Calculated properties

Task: estimate the PET-MAD-S 1.6+D3(BJ) (machine-learned potential) result for CaIn2Se4 (I-4, no. 82).
Answer: stiffness matrix element C11 68.59 GPa, stiffness matrix element C12 19.18 GPa, stiffness matrix element C13 20.78 GPa, stiffness matrix element C33 17.38 GPa and stiffness matrix element C44 11.36 GPa

Task: estimate the LDA result for W2SSeTe2 (P3m1, no. 156).
Answer: mean atomic volume 20.8 Å^3/atom

Task: estimate the revTPSS result for GaAl2As3 (P3m1, no. 156).
Answer: theoretical minimum vertical band gap 1.300 eV

Q: What does HSE06@PBE give for Na2LiS3 (Amm2, no. 38)?
A: The theoretical minimum vertical band gap is 2.717 eV.

When unstrained BaSe (Fm-3m) is measured, the band gap is 3.7 eV.
Task: estimate the GW (G₀W₀@PBE) result for BaSe (Fm-3m) (on the lattice of SrSe).
Answer: theoretical band gap Eg 2.73 eV

Task: estimate the WC result for WSi3C4 (P3m1) (remark: doubtful: it includes the strain energy of another functional's geometry).
Answer: formation energy per atom 0.06 eV per atom

Task: estimate the PBE result for Zr2N2O (P1, no. 1) (-3% uniaxial strain parallel to [001]) (remark: doubtful).
Answer: directionally averaged hole effective mass (harmonic mean) 0.947 m_e

Q: What does PET-MAD-S 1.6 (machine-learned potential) give for ZrScInC (P-6m2) (-1% biaxial strain in the (10-10) plane)?
A: The mean atomic volume is 18.2 Å^3/atom.

Task: estimate the HSE06@PBE result for Al2AsP (P-4m2).
Answer: theoretical minimum vertical band gap 2.141 eV

Q: What does PBE give for MnFeCo2Ni4 (Pmm2, no. 25) (biaxially strained by +0.5% in the (010) plane)?
A: The lattice parameter along the a axis is 3.570 Å, the lattice parameter b is 3.543 Å, the c is 7.138 Å, the theoretical density is 8.522 g/cm³, the average nearest-neighbour interatomic distance is 2.493 Å and the min. Fe–1NN distance is 2.466 Å.

Task: estimate the PBEsol result for ordered Si0.5Ge0.5 (P3m1, no. 156) (biaxially strained by +1.5% in the (0001) plane).
Answer: theoretical minimum vertical band gap 0.640 eV

Task: estimate the PBEsol result for ordered Si0.5Sn0.5 (Pmma, no. 51) (-3.6% equibiaxial strain in (100), other strain components zero).
Answer: ΔE vs. the undeformed cell 36.85 meV per atom and average in-plane stress (σxx + σyy)/2 (tensile > 0) -6.325 GPa

Task: estimate the LDA result for a two-dimensional (2D) nanosheet of Ga2Se2Te (keeping the Sb2Se2Te lattice) (remark: doubtful).
Answer: WF 6.09 eV

Q: What does PBE give for InGaCdO4 (R3m, no. 160)?
A: The theoretical density is 6.467 g/cm³, the average nearest-neighbour interatomic distance is 2.064 Å, the lattice parameter along the a axis is 3.425 Å, the c is 27.38 Å and the average of the 4 shortest interatomic distances from the Cd site is 2.180 Å.

Q: What does PBE give for Ti3CoNi4Si4 (Pm) (remark: doubtful: it includes the strain energy of another functional's geometry)?
A: The formation energy per atom is -0.71 eV per atom.

Q: What does LDA give for CdZn3Te4 (Cm) (at 12 GPa)?
A: The conduction-band effective mass is 0.22 m_e.

Q: What does PBE+SOC give for Si3CGe2 (Imm2, no. 44) (biaxially strained by +3% in the (001) plane)?
A: The theoretical band gap Eg is 0.00 eV.

Q: What does PBE give for BiTaSe4 (Cmmm, no. 65)?
A: The D(E) averaged from about 0.2 eV below to about 0.2 eV above EF is 0.210 states/eV per atom.

Task: estimate the RPBE result for a sheet of NdLaBr4 (+3% biaxial strain in its plane).
Answer: WF 3.95 eV

Experimentally, unstrained TaSe2 (P63/mmc) has a band gap of 0 eV (a metal, no gap).
Task: estimate the optB88-vdW result for 1T-TaSe2 (P-3m1, no. 164) (biaxially strained by -2% in the (0001) plane).
Answer: theoretical band gap Eg 0.00 eV

In the lab, GeS (orthorhombic, Pnma) shows a band gap of 1.8 eV.
Task: estimate the mBJ result for cubic GeS (Fm-3m, no. 225).
Answer: theoretical band gap Eg 0.28 eV

Q: What does r2SCAN give for Ti2Ag (I4/mmm, no. 139) (+2% equibiaxial strain in (001), other strain components zero)?
A: The theoretical band gap Eg is 0.00 eV.

Task: estimate the PBE result for Sc3SnC (Pm-3m).
Answer: mean atomic volume 18.7 Å^3/atom

Q: What does LAK give for Al6P4SbAs (Pm, no. 6) (remark: doubtful)?
A: The conduction-band effective mass is 0.33 m_e.

Experiment gives unstrained Ti3Si0.5Al0.5C2 (alloy, P63/mmc) a density of 4.35 g/cm³ (polycrystal, 298 K).
Q: What does PBE give for Ti6AlSiC4 (P-6m2, no. 187) (biaxially strained by +2% in the (0001) plane)?
A: The lattice parameter along the a axis is 3.139 Å, the c is 17.99 Å, the theoretical density is 4.221 g/cm³, the average nearest-neighbour interatomic distance is 2.240 Å, the min. Al–1NN distance is 2.906 Å and the maximum first-shell Al–neighbour separation r_max is 3.139 Å.

Task: estimate the PBE result for Hf2Zr3TiN6 (Cm) (+1% biaxial strain in the (001) plane).
Answer: theoretical band gap Eg 0.00 eV

Task: estimate the HSE06@PBE result for InGa5N6 (Cm, no. 8) (biaxially strained by -1% in the (001) plane).
Answer: theoretical minimum vertical band gap 2.520 eV

Measurements on Al2ZnO4 (cubic, Fd-3m) find a formation enthalpy of -2067 kJ/mol, or -3.06 eV/atom.
Q: What does MACE-MPA-0 (machine-learned potential) give for Al2ZnO4 (R3m)?
A: The formation energy per atom is -2.63 eV per atom.

Q: What does PBEsol give for CsRbPb2I6 (P4/mmm, no. 123) (remark: without LO-TO splitting)?
A: The highest-frequency Γ mode without LO–TO splitting is 119 1/cm.

Task: estimate the PBE result for wurtzite AlAs (P63mc) (on the lattice of GaAs).
Answer: lowest ω_opt(Γ) (< 0 if imaginary) 71.66 1/cm

Q: What does r2SCAN give for WIr3O8 (P2/m, no. 10)?
A: The theoretical density is 11.21 g/cm³, the average nearest-neighbour interatomic distance is 1.966 Å, the lattice parameter along the a axis is 4.583 Å, the lattice parameter b is 3.115 Å, the angle between the a and c axes of the conventional cell is 90.80 ° and the average of the 6 shortest interatomic distances from the Ir site is 2.005 Å.

Task: estimate the PBEsol result for Ir3In (Pm-3m, no. 221).
Answer: lowest ω_opt(Γ) (< 0 if imaginary) 100.3 1/cm